Simulation summary

HSE06 predicts that the (100) Hg2Te3Zn surface (I-4m2, No. 119) (9.0 Å slab) has a VBM depth below vacuum of 5.40 eV.
PBEsol predicts that a phosphorus atom occupying a germanium lattice site (PGe) in GeMgSr (Pnma, No. 62) (1 out of 8) has a substitutional energy of -0.51 eV.
PBEsol predicts that AlCuMg2 (P63/mmc, No. 194) has an E_form of -0.08 eV/atom.
HSE06 gives the (100) surface of U2W (I4/mmm) (5.1 Å film) (remark: doubtful: it includes the strain energy of another functional's geometry) a surface formation energy of 2.37 J m-2.
r2SCAN predicts that the (10-10) AgAlSe2 surface (R-3m, No. 166) (5.4 Å slab) has a workfunction of 5.09 eV.
PBEsol+DMFT gives an ultrathin sheet of FeRhSe2 (P-4m2, No. 115) (2L) a max. long-lived d moment (PM state) of 0.446 Bohr magnetons, a max. d-shell μ_inst of 1.959 Bohr magnetons and a quasiparticle mass enhancement factor m*/m_b of 1.402.
r2SCAN gives a magnesium atom occupying a copper lattice site (MgCu) in B2 CuPd (Pm-3m, No. 221) (1 out of 16) (remark: doubtful) a density of states within about 0.4 eV of the Fermi energy of 0.714 states/eV per atom.
HSE06 gives a silicon atom occupying an antimony lattice site (SiSb) in As3In5NSb (R3m, No. 160) (1 out of 4) (remark: doubtful) a density of states within about 0.4 eV of the Fermi energy of 0.092 states/eV per atom.
r2SCAN gives an antimony atom occupying a sulfur lattice site (SbS) (site 1 of 3) in InLa3NiS7 (P63, No. 173) (1 out of 14) (remark: not the ground state) a net magnetic moment of the simulation cell (spin only) of 5 Bohr magnetons and a maximum local spin moment of 1.429 Bohr magnetons.
TASK gives the (100) CrF6InSc surface (C2, No. 5) (11.6 Å slab) a net spin moment of 0.44 Bohr magnetons per atom.
PBEsol gives Mn2ZrSe4 (P-1) a net spin moment of 1.12 Bohr magnetons per atom.
HSE06+D3 predicts that a copper atom occupying an indium lattice site (CuIn) in beta-InSe (1 out of 16) has a computed maximum gap around the Fermi energy of 0.595 eV and a computed HOMO-LUMO gap of 0.595 eV. As measured, undoped InSe (P63/mmc) has a band gap of 1.28 eV.